Computed values

intermetallic Au₃Cu (space group Pm3̄m) | PET-OMat-S (machine-learned potential) | cell volume per atom 16 Å3/atom; vs measured: volume 17.07 Å³/atom (diffraction)
GeSnO₂, free-standing 2D crystal | GGA-PBEsol | average nearest-neighbor distance 2.042 Å | vertical distance between the top and bottom atoms 2.349 Å | cell parameter a 4.098 Å | lattice constant b 9.756 Å | mean Ge-site bond distance (CN = 4) 2.077 Å
InAlO3 (space group R32) | GGA-PBE | ΔEf -2.2 eV atom⁻¹
lanthanum niobium oxide LaNbO₄ (space group P4̄m2), pressure: 12 GPa | GGA-PBE (remark: doubtful) | electron effective mass 0.81 m_0